HSE06 predicts that AgPd2PtS4 in P42/m has a computed E_g of 0.00 eV. r2SCANh gives triclinic CaCd15Be8O24 in P1, #1 a computed E_g of 2.07 eV. r2SCAN gives monoclinic LaAg4In3(SeO4)8 in C2/m, #12 a computed E_g of 1.52 eV. r2SCAN predicts that SrLa4Sn15C in P4/mmm (no spin) has a computed E_g of 0.00 eV. DD-RSH-CAM with spin-orbit coupling gives Ag2MgIn2S5 in C2221 a computed E_g of 2.51 eV. HSE06 predicts that orthorhombic HgCdTeS in Pmc21, #26 has a computed E_g of 0.68 eV. r2SCANh predicts that monoclinic Ca8Ta11SbO38 in P2, #3 has a computed E_g of 4.35 eV. r2SCANh gives Pb2TiO4 in Pmn21 (no spin) a computed E_g of 3.66 eV. HSE06 predicts that Cd15IrO8Te8 in P1 has a computed E_g of 0.12 eV. r2SCANh gives rhombohedral Sr2Zr7O16 in R-3, #148 a computed E_g of 5.49 eV. DD-r2SCANH with spin-orbit coupling predicts that triclinic KCdGeAs2 in P-1, #2 has a computed E_g of 1.48 eV. r2SCAN+U predicts that monoclinic SrLaMnSbO6 in Pc, #7 has a computed E_g of 2.54 eV. r2SCAN+rVV10 gives Heusler Co2ZnGe a computed E_g of 0.00 eV. HSE06 gives monoclinic Na2Zn2Se3 in C2/c, #15 a computed E_g of 2.61 eV. Experiment gives Li2ZnSnSe4 (Pc) a band gap of 2.0 eV (powder, diffuse reflectance). GW (G0W0 from r2SCAN) predicts that monoclinic Li2ZnSnSe4 in Pc, #7 (start: r²SCAN) has a computed E_g of 3.13 eV. r2SCAN predicts that trigonal TiNbC in P3m1, #156 has a computed E_g of 0.00 eV. DD-RSH-CAM with spin-orbit coupling predicts that orthorhombic BaGeO3 in P212121, #19 has a computed E_g of 7.64 eV. an optimally tuned hybrid with spin-orbit coupling gives monoclinic Tl2CdTe2 in P21/c, #14 a computed E_g of 1.32 eV. r2SCANh gives rhombohedral ZnInAsTe in R3m, #160 a computed E_g of 1.08 eV. r2SCAN+rVV10 predicts that orthorhombic Na4Ba3As4 in Immm, #71 has a computed E_g of 0.21 eV. HSE06 predicts that triclinic CuGa7Si8O28 in P1, #1 has a computed E_g of 1.98 eV. DD-RSH-CAM gives tetragonal Ca2SiB2O7 in P-421m, #113 a computed E_g of 9.79 eV. HSE06 predicts that monoclinic La3B2N3 in P2/m, #10 has a computed E_g of 0.00 eV. HSE06 gives Er2InSe in Cmcm (remark: 4f levels left out) a computed E_g of 0.00 eV.